Computed values

formula  symmetry  case  functional  remark  result  measured
rock-salt RbBr  -  at 1 GPa  r2SCAN meta-GGA  -  lattice parameter a 6.788 angstrom; crystallographic density D$_x$ 3.512 g/cm³; mean NN distance 3.394 angstrom; d$_{min}$(Br–first shell) 3.394 angstrom; maximum first-shell bond length around bromine 3.394 angstrom; relative volume change -5.883 %  RbBr (NaCl structure, Fm-3m) at ambient pressure: density 3.351 g/cm³ (295 K); RbBr (rock-salt, Fm-3m) at ambient pressure: a = 6.85 Å (298 K)
SiGeO4  Pmn21  -  DFT (PBEsol)  -  m$_h$* (harmonic average over directions) 1.250 m0  -
4H-ZnS  P63mc  +0.8% biaxial strain in the (0001) plane  r2SCAN meta-GGA  -  calculated lowest direct band-gap energy E$_{dir}$ 2.723 eV  unstrained ZnS (4H, P63mc): band gap 3.85 eV
Co$_5$Pd$_3$Si$_8$  Cm  -  r2SCAN meta-GGA  -  mean atomic volume 13 Å^3/atom  -
CoSb$_2$  Pnnm  -  DFT (PBEsol)  -  lattice parameter a 5.546 angstrom; lattice parameter b 6.329 angstrom; unit cell dimension c 3.346 angstrom; crystallographic density D$_x$ 8.552 g/cm³; mean NN distance 2.516 angstrom; d$_{min}$(Co–first shell) 2.516 angstrom  CoSb2 (P21/c): density 8.34 g/cm³ (300 K)
SnTiO3  Amm2  -  PBE0  -  calculated bandgap energy 3.0 eV  SnTiO3 (R-3): band gap 1.82 eV (powder, diffuse reflectance)
Ru$_2$NbTi  Fm$\bar{3}$m  -  MACE-MPA-0 (machine-learned potential)  -  bulk elastic modulus 202 GPa  -
GeSi$_2$O$_6$  C222  ε$_{biax}$ = +1% in the (010) plane  DFT (PBE)  -  E$_{strain}$ 1.453 meV per atom; mean in-plane stress (negative in compression) 1.569 GPa  -
Au$_3$PdSr$_2$Ge$_4$  Ibam  Ibam ordered phase, 25% dissimilar pairs  DFT (PBEsol)  -  heat of formation -0.6 eV/atom  -
SnTiSe$_4$  P2/m  ε$_{biax}$ = -1% in the (100) plane  PBE+D3(BJ)  -  D(E) averaged from about 0.2 eV below to about 0.2 eV above E$_F$ 0.284 states/eV per atom; E$_{strain}$ 1.354 meV per atom; mean in-plane stress (negative in compression) -0.946 GPa  -
AlBP2  P3m1  -1% biaxial strain in the (0001) plane  r2SCAN meta-GGA  -  m$_h$* (harmonic average over directions) 0.433 m0; E$_{strain}$ 2.609 meV per atom; mean in-plane stress (negative in compression) -2.576 GPa  -
PtTiSi$_2$  Pmn2$_1$  ε$_{biax}$ = -1.5% in the (001) plane  optB88-vdW  -  D(E) averaged from about 0.2 eV below to about 0.2 eV above E$_F$ 0.432 states/eV per atom  -
AlInO$_3$  C2/m  -  DFT (PBEsol)  doubtful  m$_h$* (harmonic average over directions) 4.629 m0  -
ordered Hf$_{0.5}$Ti$_{0.5}$S$_2$  -  freestanding sheet, biaxial strain ε$_∥$ = +3%  DFT (PBEsol)  -  E$_{vac}$ − E$_{CBM}$ 5.7 eV  -
ordered InP$_{0.25}$As$_{0.75}$  I$\bar{4}$2m  -  PW91  doubtful: it includes the strain energy of another functional's geometry  heat of formation -0.2 eV/atom  -
GeSb2STe3  -  sheet  rVV10  doubtful  E$_{vac}$ − E$_{CBM}$ 4.3 eV  -
HfSi$_2$O$_6$  C222  at 2 GPa  DFT (PBEsol)  -  calculated bandgap energy 5.0 eV  -
Bi3SbSe3Te3  Pm  -  PBE+rVV10L  -  m$_h$* (harmonic average over directions) 0.102 m0  -
EuAg4Cd8  I4/mmm  -  PBE+U  -  magnetic moment 0.6 Bohr magnetons per atom  -
B2 AlRh  -  -  MACE-MPA-0 (machine-learned potential)  -  heat of formation -1.1 eV/atom  formation enthalpy -212.7 kJ/mol (powder, direct synthesis calorimetry)
WGa$_3$In$_3$O$_{12}$  R3  ε$_{biax}$ = -2% in the (0001) plane  r²SCAN+rVV10  -  E$_{strain}$ 6.529 meV per atom; mean in-plane stress (negative in compression) -4.162 GPa  -
InGaTe2  R3m  -  DFT-LDA  -  mean atomic volume 32 Å^3/atom  -
CoRuTa$_2$Zr  P4/mmm  -  DFT (PBE)  -  lattice parameter a 3.189 angstrom; unit cell dimension c 16.32 angstrom  -
NbTa$_2$Si$_6$  C222  ε$_{biax}$ = +2% in the (001) plane  DFT (PBE)  -  D(E) averaged from about 0.2 eV below to about 0.2 eV above E$_F$ 0.337 states/eV per atom; E$_{strain}$ 13.75 meV per atom; mean in-plane stress (negative in compression) 7.316 GPa  -